First-principles data

We ran PBE+D3(BJ) on InGa7Se4S4 (No. 8) (+1% uniaxial strain along [010]) and found that its unit-cell parameter a is 32.30 angstrom, its b-axis lattice constant is 3.744 angstrom, its c is 6.413 angstrom, its volumetric mass density is 4.574 g/cm3, its average nearest-neighbor distance is 2.410 angstrom and its shortest Se–neighbor distance in the first coordination shell is 2.443 angstrom.
We ran GGA-PBEsol on Ge2SSe (R-3m) (remark: doubtful: it includes the strain energy of another functional's geometry) and found that its E_f is -0.2 eV/atom.
When KTi2CP (P4mm) is calculated with MACE-MPA-0 (machine-learned potential), the lowest Γ-point phonon frequency excluding acoustic modes (imaginary reported as negative) is 93.15 1/cm.
We ran rSCAN on Nb4P2O (P-6m2) (at 2 GPa) and found that its electronic DOS in a window of about ±0.2 eV centered on the Fermi energy is 0.440 states/eV per atom.
When alpha-CsPbI3 (No. 221) is calculated with LDA (remark: doubtful: it includes the strain energy of another functional's geometry), the E_f is -1.2 eV/atom. In experiments on CsPbI3 (Pnma), the formation enthalpy is -538.9 kJ/mol (solution calorimetry in DMSO).
We ran PET-OMat-S (machine-learned potential) on CdZrO2Se (No. 123) and found that its bulk modulus is 90 GPa.
When CoB2O4F (No. 145) is calculated with PBE+U, the total magnetic moment per atom is 0.2 Bohr magnetons per atom.
When the lanthanum gold cobalt antimonide La2AuCoSb4 (No. 115) (-0.75% biaxial strain in the (001) plane) is calculated with LDA, the electronic DOS in a window of about ±0.2 eV centered on the Fermi energy is 0.684 states/eV per atom, the spin polarisation near the Fermi level is -43.41 %, the largest atomic spin magnetic moment is 1.309 Bohr magnetons, the total energy per atom referenced to zero strain is 0.937 meV atom⁻¹ and the direction-averaged in-plane stress σ_ip (positive for tension) is -0.825 GPa.
We ran GGA-PBEsol on rock-salt CaTe (No. 225) and found that its theoretical smallest valence-to-conduction band gap at the same k-point is 2.575 eV.
We ran rVV10 on MoAsBr (P-6m2) (on the lattice of MoPBr) and found that its average nearest-neighbor distance is 2.618 angstrom and its avg. NN distance at the As site (3 neighbors) is 2.572 angstrom.
When TaV2MoCN3 (No. 156) (+2.4% biaxial strain in the (0001) plane, other dimensions held) is calculated with GGA-PBE, the DOS(E_F) is 0.301 states/eV per atom and the direction-averaged in-plane stress σ_ip (positive for tension) is 15.42 GPa.
We ran optB86b-vdW on a nanosheet of tungsten sulfide WS2 and found that its electron affinity χ is 4.0 eV.